{"compound": "MgCdZn2Te4", "space_group": "Amm2", "method": "HSE", "unit-cell parameter a [angstrom]": 4.459, "lattice parameter b [angstrom]": 8.908, "unit-cell parameter c [angstrom]": 12.75, "ρ_calc [g/cc]": 5.101, "mean nearest-neighbour distance [angstrom]": 2.709}
{"compound": "Au3CuRe", "space_group": "#15", "system": "(100) biaxial strain, ε = -1%", "method": "GGA-PBEsol", "unit-cell parameter a [angstrom]": 4.785, "lattice parameter b [angstrom]": 13.91, "unit-cell parameter c [angstrom]": 4.719, "ρ_calc [g/cc]": 18.14, "mean nearest-neighbour distance [angstrom]": 2.713, "distance from copper to the closest atom in its first coordination shell [angstrom]": 2.690}
{"compound": "CsVN2", "space_group": "Fd-3m", "method": "GGA-PBEsol", "unit-cell parameter a [angstrom]": 8.288, "ρ_calc [g/cc]": 4.944, "mean nearest-neighbour distance [angstrom]": 2.205}
{"compound": "B2 CoGa", "space_group": "Pm-3m", "system": "at 15 GPa", "experiment": "CoGa (CsCl type, Pm-3m) at ambient pressure: a = 2.88 Å", "method": "r²SCAN", "unit-cell parameter a [angstrom]": 2.784, "ρ_calc [g/cc]": 9.900, "mean nearest-neighbour distance [angstrom]": 2.411, "distance from gallium to the closest atom in its first coordination shell [angstrom]": 2.411, "longest Ga bond length in the first coordination shell [angstrom]": 2.411, "volume change [%]": -6.204}
{"compound": "Cd6S2SeTe3", "space_group": "#8", "system": "(001) biaxial strain, ε = -1%", "method": "r²SCAN", "unit-cell parameter a [angstrom]": 14.54, "lattice parameter b [angstrom]": 4.398, "unit-cell parameter c [angstrom]": 12.59, "ρ_calc [g/cc]": 5.461, "mean nearest-neighbour distance [angstrom]": 2.648, "distance from tellurium to the closest atom in its first coordination shell [angstrom]": 2.784}
{"compound": "Ag5Zn2", "space_group": "#2", "method": "r²SCAN", "unit-cell parameter a [angstrom]": 4.868, "lattice parameter b [angstrom]": 4.953, "unit-cell parameter c [angstrom]": 5.012, "ρ_calc [g/cc]": 9.694, "mean nearest-neighbour distance [angstrom]": 2.756}
{"compound": "CoTi", "space_group": "#221", "experiment": "a = 2.992 Å (X-ray diffraction)", "method": "GGA-PBEsol", "unit-cell parameter a [angstrom]": 2.936, "ρ_calc [g/cc]": 7.010, "mean nearest-neighbour distance [angstrom]": 2.542, "distance from titanium to the closest atom in its first coordination shell [angstrom]": 2.542, "longest Ti bond length in the first coordination shell [angstrom]": 2.542}
{"compound": "BeCd4S5", "space_group": "#82", "system": "(001) biaxial strain, ε = +2.25%", "method": "HSE", "unit-cell parameter a [angstrom]": 9.136, "unit-cell parameter c [angstrom]": 5.526, "ρ_calc [g/cc]": 4.457, "mean nearest-neighbour distance [angstrom]": 2.346, "distance from beryllium to the closest atom in its first coordination shell [angstrom]": 2.150, "longest Be bond length in the first coordination shell [angstrom]": 2.150}
{"compound": "In3Se4", "space_group": "R-3m", "experiment": "a = 3.964, c = 39.59 Å (layered rhombohedral)", "method": "r2SCAN+D3(BJ)", "unit-cell parameter a [angstrom]": 3.997, "unit-cell parameter c [angstrom]": 38.27, "ρ_calc [g/cc]": 6.211, "mean nearest-neighbour distance [angstrom]": 2.725}
{"compound": "AgGdSe2", "space_group": "#109", "system": "at 3 GPa", "experiment": "AgGdSe2 (tetragonal, AgYbS2 type, I41md) at ambient pressure: density 7.03 g/cm³ (X-ray)", "method": "GGA-PBEsol", "unit-cell parameter a [angstrom]": 5.625, "unit-cell parameter c [angstrom]": 11.42, "ρ_calc [g/cc]": 7.777, "mean nearest-neighbour distance [angstrom]": 2.813, "distance from silver to the closest atom in its first coordination shell [angstrom]": 2.813, "longest Ag bond length in the first coordination shell [angstrom]": 2.874}
{"compound": "Co2Ga4NiY", "space_group": "#166", "system": "uniaxially strained by -1% along [0001]", "method": "r²SCAN", "unit-cell parameter a [angstrom]": 4.025, "unit-cell parameter c [angstrom]": 25.25, "ρ_calc [g/cc]": 7.654, "mean nearest-neighbour distance [angstrom]": 2.484, "distance from yttrium to the closest atom in its first coordination shell [angstrom]": 2.930, "longest Y bond length in the first coordination shell [angstrom]": 2.930}
{"compound": "Ag3Cu3Pt", "space_group": "#63", "method": "r²SCAN", "unit-cell parameter a [angstrom]": 3.962, "lattice parameter b [angstrom]": 26.01, "unit-cell parameter c [angstrom]": 3.955, "ρ_calc [g/cc]": 11.56, "mean nearest-neighbour distance [angstrom]": 2.634, "distance from copper to the closest atom in its first coordination shell [angstrom]": 2.466}